Calculated properties

compound & space group & system & measured & theory & remark & result \\
\hline
VFe$_{6}$Ir & #123 & neutral iron antisite on the vanadium site, periodic cell with 32 atoms & - & r2SCAN & doubtful & electronic density of states near the Fermi level (within about 0.4 eV) 0.475 states/eV per atom; spin polarization near the Fermi level -12.74 %; net spin magnetic moment per cell 63.57 Bohr magnetons; maximum site-projected spin moment 2.868 Bohr magnetons \\
Sc$_{2}$In$_{2}$GaN$_{5}$ & #12 & (100) surface plane, thickness t = 13.8 Å & - & BLYP & doubtful: it includes the strain energy of another functional's geometry & surface energy 1.93 J/m^2 \\
NiAs-type AlP & P63/mmc & Au substituting for Al, 1 in 18 & - & HSE06 & - & electronic density of states near the Fermi level (within about 0.4 eV) 0.157 states/eV per atom \\
Co3GaC & Pm-3m & Si substituting for Ga, 1 in 7 & - & PBEsol & - & electronic density of states near the Fermi level (within about 0.4 eV) 0.774 states/eV per atom \\
CaPS$_{3}$ & #12 & freestanding sheet, 2-layer stack & - & LDA & - & energy of cleavage 0.13 J/m^2 \\
sodium nickel oxide (NaNiO$_{2}$) & #14 & - & NaNiO2 (C2/m): volume 9.98 Å³/atom (diffraction) & r²SCAN+rVV10 & - & average volume per atom 9.7 Å³ per atom \\
Eu2O3 & C2/m & La substituting for Eu (site 3 of 3), 1 in 12 & - & r2SCAN & - & electronic density of states near the Fermi level (within about 0.4 eV) 0.505 states/eV per atom; spin polarization near the Fermi level 99.98 %; net spin magnetic moment per cell 66 Bohr magnetons; maximum site-projected spin moment 6.058 Bohr magnetons \\
SnGe$_{11}$ & #6 & phosphorus-on-germanium substitution (site 1 of 11), 1/44 substitution & - & PBEsol & doubtful & substitution energy 0.40 eV \\